First-principles data

Within HISS, Pt5Ag3 [Amm2] is found to have a theoretical band gap of 0.00 eV. chalcopyrite ZnGeSb2 was studied in AM05 (remark: doubtful: it includes the strain energy of another functional's geometry), where its formation energy equals 0.02 eV/atom. Within DFT (PBEsol), Co8Au [I4/mmm] is found to have a formation energy of 0.08 eV/atom. Within r2SCAN meta-GGA, Ho2SbO2 [I4/mmm] is found to have a density of states within about 0.2 eV of the Fermi level of 1.807 states/eV per atom, a spin polarisation near the Fermi level of -93.45 % and a largest spin moment on one atom of 3.804 μB. Within HISS, a neutral Ta vacancy (next to 8 W) in Ta4NbW11 [P-4m2] (32-atom supercell) is found to have a density of states within about 0.4 eV of the Fermi level of 0.442 states/eV per atom. A sheet of SiSe2 [P-4m2] (2 layers) was studied in HSE06+D3, where its mean distance to the nearest neighbour equals 2.293 Å, its height between the outermost atoms equals 9.042 Å and its mean spacing of the layers equals 6.138 Å. Within HSE06 hybrid DFT, a (11-20) film of ZrTa2WC4 (about 8 Å thick) is found to have a work function of 3.81 eV. Within HSE06 hybrid DFT, a (11-20) slab of Y2SnN [P6_3/mmc] (film 8.7 angstroms in thickness) is found to have a theoretical band gap of 0.00 eV. W5Sn [Cmmm] was studied in DFT-LDA, where its density of states within about 0.4 eV of the Fermi level equals 0.715 states/eV per atom. calcium metavanadate [C2/m] was studied in r2SCAN meta-GGA, where its lattice constant a equals 10.12 Å, its lattice constant b equals 3.636 Å and its lattice constant c equals 7.130 Å. In the lab, it shows a = 10.049, b = 3.671, c = 7.033 Å (powder XRD, on the paper's own axes). A B dopant on a C site (next to 3 Nb and 3 V) in TaNb4VC3 [P3m1] (1 of 12 replaced) was studied in HSE06 hybrid DFT, where its density of states within about 0.4 eV of the Fermi level equals 0.282 states/eV per atom. A neutral Cu vacancy in Ta3Ru4Cu [Pmmm] (32-atom cell, from the pure elements) was studied in HSE06 hybrid DFT (remark: doubtful: it includes the strain energy of another functional's geometry), where its formation energy equals 1.81 eV. Within r2SCAN+D3(BJ)-ATM, a C dopant on a N site (site 1 of 3) in Zr6N5 [C2/m] (1 of 15 replaced) (remark: doubtful: it includes the strain energy of another functional's geometry) is found to have a substitution energy of 1.35 eV. Bi substituting for Ag in alpha′-Ag3In [Pm-3m] (1 in 24) was studied in r2SCAN+rVV10 (remark: doubtful), where its density of states within about 0.4 eV of the Fermi level equals 0.282 states/eV per atom. Within r2SCAN+rVV10, the (001) surface of Pb2PdCl6 [P21/c] (12.1 Å film) is found to have an electron affinity of 4.81 eV. An Au dopant on a Zn site (site 2 of 2) in Mg4Zn3O7 [R-3m] (doped with 11.1% gold) was studied in DFT (PBEsol), where its lattice constant a equals 3.009 Å, its lattice constant c equals 52.14 Å, its mean distance from the doped site to its 6 nearest neighbours equals 2.340 Å and its change in volume per atom equals 2.342 %. A Ca dopant on a Pd site in 1T-palladium ditelluride (1 of 9 replaced) was studied in HSEsol, where its density of states within about 0.4 eV of the Fermi level equals 0.382 states/eV per atom. Within rMS-RPBEl, the (001) surface of AuHf [P4/nmm] (6.3 Å film) (remark: doubtful: it includes the strain energy of another functional's geometry) is found to have a surface energy of 2.66 J/m2. Within DFT-LDA, a (010) slab of W7Ag [Cmmm] (film 11.1 angstroms in thickness) is found to have a density of states within about 0.2 eV of the Fermi level of 0.727 states/eV per atom. Within DFT (PBEsol), a (010) slab of La2FeCoCGe2 [Cm] (film 4.0 angstroms in thickness) is found to have a density of states within about 0.2 eV of the Fermi level of 0.818 states/eV per atom, a spin polarisation near the Fermi level of 1.67 % and a largest spin moment on one atom of 0.665 μB. MnBeTe2 [Cm] was studied in DFT-LDA (remark: not the ground state), where its largest spin moment on one atom equals 4.222 μB. Within MACE-MPA-0 (machine-learned potential), a (10-10) slab of NiZn2Al6 [P-62m] (film 11.9 angstroms in thickness) is found to have a surface energy of 0.79 J/m2. Within r2SCAN meta-GGA, a neutral Ga antisite on the Ru site in Sr2RuGa [R3m] (28-atom supercell) is found to have a density of states within about 0.4 eV of the Fermi level of 0.668 states/eV per atom. Within r2SCAN+D4, a neutral Ga interstitial in In6GaBi [P4/mmm] (32-atom cell, from the pure elements) (remark: doubtful: it includes the strain energy of another functional's geometry) is found to have a formation energy of 0.19 eV.